Calculated properties

formula, symmetry, functional, density of states within about 0.4 eV of the Fermi energy [states/eV per atom], highest spin magnetic moment among all atomic sites [Bohr magnetons], expt.
MgV2O4, I41/amd, r²SCAN, 0.448, 1.562, "ordered moment 0.7 μB (for V, neutron diffraction)"